DFT results

* YB4 in #127: rev-vdW-DF2 lattice constant a 7.087 Å, lattice constant c 4.011 Å; vs lab value: a = 7.111 Å (UB4 type, single crystal, 298 K)
* KFeO2 in #61: optB86b-vdW lattice constant a 5.524 Å, lattice constant b 11.107 Å, lattice constant c 15.897 Å; vs lab value: a = 5.6, b = 11.26, c = 15.941 Å (320 K, neutron powder diffraction, on the paper's own axes)
* SrCd2Sb2 in #164: optB88-vdW lattice constant a 4.773 Å, lattice constant c 7.828 Å; vs lab value: a = 4.709, c = 7.822 Å (diffraction)
* Er2CdS4 spinel: vdW-DF3-opt2 lattice constant a 11.114 Å; vs lab value: a = 11.19 Å (spinel)
* euclase (BeAlSiO4(OH)): HSE06 hybrid DFT lattice constant a 4.631 Å, lattice constant b 14.339 Å, lattice constant c 4.777 Å, cell angle β 100.28 degrees; vs lab value: c = 4.633 Å (euclase, monoclinic, single crystal, 300 K, P21/a setting, single-crystal XRD, on the paper's own axes)
* Ni: vdW-DF3-opt2 lattice constant a 3.491 Å; vs lab value: a = 3.524 Å (face-centered cubic, 300 K)
* Cs2HgSn3S8 in P212121: AM05 (remark: it relaxed far from the starting structure) lattice constant a 7.810 Å, lattice constant b 13.552 Å, lattice constant c 18.086 Å; vs lab value: a = 7.667, b = 12.341, c = 17.901 Å (293 K, diffraction, on the paper's own axes)
* inverse spinel CoFe2O4 in #74: PBE0 lattice constant a 5.934 Å, lattice constant b 5.891 Å, lattice constant c 8.400 Å
* D022 TiAl3 in #139: PBE0 lattice constant a 3.810 Å, lattice constant c 8.603 Å; vs lab value: a = 3.85 Å (tI8)
* YCrO4 in #141: r2SCANh lattice constant a 7.097 Å, lattice constant c 6.225 Å; vs lab value: a = 7.089, c = 6.281 Å (zircon, 300 K, powder XRD)
* Na3MoO4Cl in #129: rev-vdW-DF2 lattice constant a 7.499 Å, lattice constant c 5.329 Å; vs lab value: a = 7.494, c = 5.341 Å (296 K, diffraction)
* ZrCl3 in #193: r2SCANh lattice constant a 6.581 Å, lattice constant c 6.073 Å; vs lab value: a = 6.38 Å (β-TiCl3 type, X-ray diffraction)
* Ba3V2O8 in R-3m: PBE0 lattice constant a 5.801 Å, lattice constant c 21.255 Å; vs lab value: a = 5.791, c = 21.321 Å (diffraction)
* KNbO3 in #221: AM05 lattice constant a 3.992 Å; vs lab value: a = 4.023 Å (cubic)
* NaAsS2 in #14: r2SCAN meta-GGA lattice constant a 5.841 Å, lattice constant b 11.533 Å, lattice constant c 5.598 Å, cell angle β 90.17 degrees
* D024 HfPd3 in P63/mmc: vdW-DF-cx lattice constant a 5.591 Å, lattice constant c 9.170 Å; vs lab value: a = 5.593, c = 9.193 Å (D0_24)
* V5Ge3 in #140: B3LYP lattice constant a 9.784 Å, lattice constant c 4.897 Å; vs lab value: a = 9.55, c = 4.83 Å (W5Si3 type)
* A15 V3Ir: r2SCAN0 lattice constant a 4.718 Å; vs lab value: a = 4.785 Å (Cr3Si type)
* MgCu2-type ZrFe2: vdW-DF2 lattice constant a 7.163 Å; vs lab value: a = 7.072 Å (C15 (MgCu2 type))
* Cs2Hg6S7 in #102: SCAN lattice constant a 14.083 Å, lattice constant c 4.194 Å; vs lab value: a = 14.063, c = 4.189 Å (tetragonal, 215 K)
* CaTa4O11 in P6322: SCAN lattice constant a 6.206 Å, lattice constant c 12.245 Å; vs lab value: a = 6.213, c = 12.265 Å (powder, Guinier X-ray diffraction)
* cubic TiC: BEEF-vdW lattice constant a 4.333 Å; vs lab value: a = 4.328 Å (face-centred cubic)
* corundum-type Cr2O3: BLYP lattice constant a 5.002 Å, lattice constant c 13.911 Å; vs lab value: a = 4.959, c = 13.593 Å (powder XRD)
* full-Heusler Cu2MnIn: optB88-vdW lattice constant a 6.192 Å; vs lab value: a = 6.186 Å (L2_1 (Heusler))
* Pb2MnO4 in P-421c: r2SCAN+U lattice constant a 12.909 Å, lattice constant c 5.135 Å; vs lab value: a = 12.773, c = 5.142 Å (diffraction)
* K2EuSiSe5 in #14: B3LYP lattice constant a 12.039 Å, lattice constant b 10.256 Å, lattice constant c 9.240 Å, cell angle β 91.34 degrees
* In4Te3 in #58: r2SCAN+rVV10 lattice constant a 12.838 Å, lattice constant b 15.713 Å, lattice constant c 4.454 Å; vs lab value: a = 12.749 Å (single crystal, single-crystal X-ray diffraction, on the paper's own axes)
* Pb3O4 in #135: r2SCAN+D3 lattice constant a 8.835 Å, lattice constant c 6.606 Å; vs lab value: a = 8.82, c = 6.59 Å (minium)
* UAs2 in #129: r2SCAN meta-GGA lattice constant a 3.987 Å, lattice constant c 8.269 Å; vs lab value: a = 3.954, c = 8.116 Å (Cu2Sb type (C38), X-ray powder diffraction)
* IrSi3 in #186: revPBE+D3 lattice constant a 4.709 Å, lattice constant c 6.139 Å; vs lab value: a = 4.35, c = 6.63 Å (hexagonal)
* InVO4 in Cmcm: DFT-LDA lattice constant a 5.688 Å, lattice constant b 8.412 Å, lattice constant c 6.563 Å; vs lab value: a = 5.733, b = 8.501, c = 6.559 Å (powder XRD, on the paper's own axes)
* SrGa2O4 in #14: B3LYP lattice constant a 8.479 Å, lattice constant b 9.112 Å, lattice constant c 10.823 Å, cell angle β 94.21 degrees